Calculated properties

Q: What does r²SCAN+rVV10 give for rock-salt EuS (Fm-3m)?
A: The longitudinal speed of sound is 4.31 km/s, the transverse speed of sound is 2.63 km/s and the Debye temperature is 291 K.
As measured, EuS (Fm-3m) has a Debye temperature of 276 K (NaCl type, from elastic constants).

Task: estimate the revPBE result for half-Heusler titanium nickel stannide.
Answer: longitudinal speed of sound 5.43 km/s, transverse speed of sound 3.07 km/s and Debye temperature 388 K
Measurements on it find a Debye temperature of 417 K (calorimetric, low-temperature specific heat).

Task: estimate the rev-vdW-DF2 result for bct indium metal.
Answer: longitudinal speed of sound 2.57 km/s, transverse speed of sound 0.996 km/s and Debye temperature 107 K
In experiments on it, the longitudinal speed of sound is 2.5 km/s, the transverse speed of sound is 0.74 km/s (293 K) and the Debye temperature is 109 K (0 K, calorimetric).

Task: estimate the optB88-vdW result for sylvite (muriate of potash).
Answer: longitudinal speed of sound 4.13 km/s, transverse speed of sound 2.30 km/s and Debye temperature 232 K
In experiments on it, the longitudinal speed of sound is 3.92 km/s (298 K), the transverse speed of sound is 2.18 km/s (sylvite, isotropic polycrystalline average) and the Debye temperature is 230 K (low-temperature value).